First-principles data

Task: estimate the DFT-r2SCAN result for Sr2CoAl (#160) (cell parameters taken from Sr2PdAl).
Answer: θ_D from elastic constants 157.3 K

Q: What does DFT-PBEsol give for Nb3Ru5Cu4 (#47)?
A: The θ_D from elastic constants is 433.3 K.

Q: What does DFT-PBEsol give for scandium disilicide (#63)?
A: The θ_D from elastic constants is 630.0 K.

Task: estimate the DFT-PBEsol result for Cu3AsCl3 (#6).
Answer: θ_D from elastic constants 222.8 K

Q: What does DFT-HSE06 give for yttrium disulfide (#12)?
A: The θ_D from elastic constants is 349.4 K.

In the lab, NbSi2 (P6222) shows a Debye temperature of 579 K (calorimetric, low-temperature specific heat).
Q: What does DFT-PBEsol give for niobium disilicide (#63)?
A: The θ_D from elastic constants is 537.4 K.

Q: What does DFT-PBEsol give for PtSi2 (#58)?
A: The θ_D from elastic constants is 377.8 K.

Task: estimate the DFT-r2SCAN result for lanthanum zirconium oxide (#12).
Answer: θ_D from elastic constants 279.6 K